DFT results

* hexagonal lithium peroxide (P63/mmc): r2SCAN atomic volume 7.9 Å^3/atom [experimental value: volume = 8.37 Å³/atom (diffraction)]
* AgGa7 (Fm-3m): HSE06 atomic volume 18.2 Å^3/atom
* ordered Hf0.5Ti0.5Nb4 (Cmmm): HSE06 atomic volume 18.2 Å^3/atom
* CdSbP (I212121): r2SCAN atomic volume 26.6 Å^3/atom
* InAu2AsS4 (P1), P = 6 GPa: LDA atomic volume 18.8 Å^3/atom
* BaCaZn2Cd2 (P-3m1): r²SCAN+SOC atomic volume 27.3 Å^3/atom
* BaCo2F6 (P-31m), [11-20] axis strained uniaxially by +1.6%: r2SCAN atomic volume 15.7 Å^3/atom
* aluminum antimonate (AlSbO4) (P3121): PBEsol atomic volume 15.4 Å^3/atom
* HfSn2O6 (P-31m), [0001] axis strained uniaxially by +2.4%: N12 atomic volume 12.0 Å^3/atom
* V2CGe MAX phase, P = 9 GPa: PET-OMat-S (machine-learned potential) atomic volume 11.4 Å^3/atom
* IrPtO4 (Cmmm): vdW-DF atomic volume 11.5 Å^3/atom
* NbCo4Al (F-43m): rMS-RPBEl atomic volume 11.9 Å^3/atom
* ordered Hf0.5Ti0.5V2 (F-43m): r²SCAN+D3(BJ)-ATM atomic volume 15.3 Å^3/atom
* CrCo5 (P-62m): SevenNet-l3i5 (machine-learned potential) atomic volume 10.6 Å^3/atom
* WHfZrO6 (P312): rMS-RPBEl atomic volume 12.0 Å^3/atom
* PtCuAl2 (Cmme): LDA atomic volume 13.4 Å^3/atom
* Ga5P2As2Sb (I-4m2): GFN1-xTB (tight binding) atomic volume 24.3 Å^3/atom
* InAl2P3 (P3m1), P = 2 GPa: PET-OMAD-S (machine-learned potential) atomic volume 21.5 Å^3/atom
* K2BaSnI6 (R3): SCAN0 atomic volume 48.5 Å^3/atom
* InGaAlN3 (P3m1), P = 10 GPa: LDA atomic volume 11.5 Å^3/atom
* aluminium oxide (Al2O3) (R3m): rMS-RPBEl atomic volume 9.3 Å^3/atom [experimental value: Al2O3 (R-3c): volume = 8.50 Å³/atom (diffraction)]
* Ba2CeRuO6 (Fm-3m): SevenNet-0 (machine-learned potential) atomic volume 15.4 Å^3/atom
* Rb2As2Cl3F5 (P1): r2SCAN atomic volume 25.6 Å^3/atom
* MgCdPtO4 (Imma): r2SCAN atomic volume 12.2 Å^3/atom
* ordered Si0.5Ge0.5 (P63mc): GFN1-xTB (tight binding) atomic volume 23.1 Å^3/atom
* ScPdSn (F-43m): PBEsol atomic volume 21.1 Å^3/atom
* LaAuSe2 (Pnnm), -3% biaxial strain parallel to (010): HSE06 atomic volume 28.2 Å^3/atom
* VWAl (Cmcm): r2SCAN atomic volume 14.5 Å^3/atom
* BiGaO3 (Cm): TM atomic volume 12.9 Å^3/atom
* MgCdSTe (P3m1), [0001] axis strained uniaxially by +0.5%: PET-OMat-S+D3(BJ) (machine-learned potential) atomic volume 28.7 Å^3/atom
* chalcopyrite-type CuPN2, [001] axis strained uniaxially by -2.4%: LDA atomic volume 9.2 Å^3/atom
* CaCdAsH (P63mc), [11-20] axis strained uniaxially by +0.5%: r2SCAN atomic volume 20.3 Å^3/atom